How well do first-principles methods describe Cs2Hg3I8 (Cm)?

### Volume
| source | value | notes |
|---|---|---|
| BEEF-vdW | 52.94 Å³/atom | calculated |
| PBE | 52.65 Å³/atom | calculated |
| optB88-vdW | 45.21 Å³/atom | calculated |
| vdW-DF3-opt2 | 44 Å³/atom | calculated |
| r2SCAN0 | 48.01 Å³/atom | calculated |
| PBEsol | 44.61 Å³/atom | calculated |
| LDA | 40.96 Å³/atom | calculated |
| rVV10 | 45.02 Å³/atom | calculated |
| MS2 | 48.3 Å³/atom | calculated |
| PBE+D3 | 44.74 Å³/atom | calculated |
| r2SCAN+rVV10 | 44.58 Å³/atom | calculated |
| r2SCAN | 48.25 Å³/atom | calculated |
| optB86b-vdW | 44.42 Å³/atom | calculated |
| SCAN | 46.78 Å³/atom | calculated |
| experiment | 45.23 Å³/atom | 294 K, diffraction |

### Density
| source | value | notes |
|---|---|---|
| r2SCAN | 4.98 g/cm³ | calculated |
| r2SCAN+rVV10 | 5.39 g/cm³ | calculated |
| PBE | 4.57 g/cm³ | calculated |
| experiment | 5.14 g/cm³ | single crystal |